Computed values

r²SCAN predicts that tetragonal Al2 Co3 Mo1 in P4/mmm has a lattice constant a of 2.736 Å, a lattice constant c of 9.371 Å, a density of 7.736 g/cm³, a mean distance to the nearest neighbour of 2.456 Å and a mean distance from Mo to its 12 nearest neighbours of 2.657 Å.

PBEsol predicts that Sn substituting for V in paramontroseite VO2 in Pnma (1 in 8) has a lattice constant a of 9.370 Å, a lattice constant b of 2.882 Å, a lattice constant c of 4.845 Å, a mean distance from the doped site to its 6 nearest neighbours of 2.045 Å and a change in volume per atom of 4.679 %.

r²SCAN predicts that an antimony atom occupying a gallium lattice site in wurtzite gallium arsenide (1 in 18) has a lattice constant a of 4.040 Å, a lattice constant c of 6.619 Å, a mean distance from the doped site to its 4 nearest neighbours of 2.732 Å and a change in volume per atom of 2.853 %.

r²SCAN gives orthorhombic Bi2 Ni4 Sb2 Zr3 in Fmm2 a lattice constant a of 8.655 Å, a lattice constant b of 8.656 Å and a lattice constant c of 12.20 Å.

r²SCAN predicts that a beryllium atom occupying a zinc lattice site in LiNbO3-type zinc metatitanate in R3c (1 in 8) has a lattice constant a of 5.040 Å, a lattice constant c of 13.81 Å, a mean distance from the doped site to its 6 nearest neighbours of 2.203 Å and a change in volume per atom of -1.284 %.

r²SCAN predicts that Ti substituting for Sc (14-fold site) in Mg4Sc3Ag in P4/mmm (1 in 12) (remark: doubtful: the cells may be in different spin or electronic states, so their differences needn't come from the stated change) has a lattice constant a of 3.445 Å, a lattice constant c of 14.64 Å, a mean distance from the doped site to its 14 nearest neighbours of 3.250 Å and a change in volume per atom of -0.947 %.

r²SCAN gives Se substituting for Te in ScSbTe in I4/mmm (1 in 10) a lattice constant a of 4.159 Å, a lattice constant c of 17.72 Å, a mean distance from the doped site to its 5 nearest neighbours of 2.944 Å and a change in volume per atom of -0.925 %.

r²SCAN+rVV10 predicts that Ta substituting for W (site 1 of 2) in W2TiMoTe8 in P3m1 (1 in 6) has a lattice constant a of 3.600 Å, a lattice constant c of 28.14 Å, a mean distance from the doped site to its 6 nearest neighbours of 2.772 Å and a change in volume per atom of 0.291 %.

r²SCAN predicts that In2Ga2AsSb3 in P3m1 has a lattice constant a of 4.399 Å and a lattice constant c of 14.56 Å.

r²SCAN gives Sn4GeSi3 in P1 a lattice constant a of 4.261 Å, a lattice constant b of 7.390 Å and a lattice constant c of 7.408 Å.

HSE06+D3 predicts that monoclinic Hf2 S2 Se4 Ti1 in C2/m has a lattice constant a of 18.87 Å, a lattice constant b of 3.633 Å, a lattice constant c of 6.181 Å, a density of 6.152 g/cm³, a mean distance to the nearest neighbour of 2.544 Å and a β of the conventional cell of 90.17 °.

r²SCAN predicts that Se substituting for Te in ZrInTe in P4/nmm (1 in 8) has a lattice constant a of 4.016 Å, a lattice constant c of 8.946 Å, a mean distance from the doped site to its 5 nearest neighbours of 2.949 Å and a change in volume per atom of -1.214 %.

r²SCAN predicts that trigonal Ag1 In3 Pt2 Y3 in P31m has a lattice constant a of 7.745 Å and a lattice constant c of 3.817 Å.

HSE06 gives monoclinic Cd1 Pb1 Se3 Sn1 in C2 a lattice constant a of 7.356 Å, a lattice constant b of 12.61 Å, a lattice constant c of 4.193 Å, a density of 7.013 g/cm³, a mean distance to the nearest neighbour of 2.879 Å and a mean distance from Cd to its 6 nearest neighbours of 2.903 Å.

PBEsol predicts that tetragonal Al1 Co1 Pt1 Ti1 in I-4m2 has a lattice constant a of 3.903 Å, a lattice constant c of 7.031 Å, a density of 10.20 g/cm³, a mean distance to the nearest neighbour of 2.626 Å and a mean distance from Ti to its 12 nearest neighbours of 2.671 Å.

r²SCAN gives a scandium atom occupying a hafnium lattice site (site 2 of 2) in rhombohedral As1 Hf2 P1 in R3m (1 in 26) a lattice constant a of 3.680 Å, a lattice constant c of 19.23 Å, a mean distance from the doped site to its 6 nearest neighbours of 2.689 Å and a change in volume per atom of 0.213 %.

r²SCAN predicts that tetragonal Cu1 Ga1 Mn4 Se8 in I-4m2 has a lattice constant a of 7.504 Å and a lattice constant c of 10.61 Å.

r²SCAN predicts that trigonal Lu1 Pt1 Sn1 in P31m has a lattice constant a of 7.400 Å and a lattice constant c of 3.945 Å.

r²SCAN predicts that a beryllium atom occupying a germanium lattice site in hexagonal Mn3Ge (1 in 6) has a lattice constant a of 5.401 Å, a lattice constant c of 4.356 Å, a mean distance from the doped site to its 12 nearest neighbours of 2.655 Å and a change in volume per atom of -2.140 %.

r²SCAN predicts that trigonal Al1 Cu1 Ni1 Zr1 in P-3m1 has a lattice constant a of 4.140 Å and a lattice constant c of 8.021 Å.

r²SCAN gives AlB2-type yttrium disilicide a lattice constant a of 4.063 Å and a lattice constant c of 4.001 Å. In the lab, YSi2 (P6/mmm) shows a = 3.83, c = 4.14 Å (diffraction).

r²SCAN predicts that a silver atom occupying a molybdenum lattice site in β-molybdenum diboride in R-3m (1 in 8) has a lattice constant a of 3.019 Å, a lattice constant c of 21.17 Å, a mean distance from the doped site to its 10 nearest neighbours of 2.454 Å and a change in volume per atom of 1.816 %.

r²SCAN predicts that tetragonal Cr4 Fe1 in I4/m has a lattice constant a of 6.299 Å, a lattice constant c of 2.844 Å, a density of 7.766 g/cm³, a mean distance to the nearest neighbour of 2.431 Å and a mean distance from Fe to its 14 nearest neighbours of 2.615 Å.

r²SCAN predicts that InGaAl4Sb6 in Pm has a lattice constant a of 7.637 Å, a lattice constant b of 4.406 Å and a lattice constant c of 10.78 Å.